SmCuO2 (R-3m) was studied in r²SCAN, where its cell volume per atom equals 16.5 A^3/atom. As measured, it has a volume of 16.51 Å³/atom (diffraction).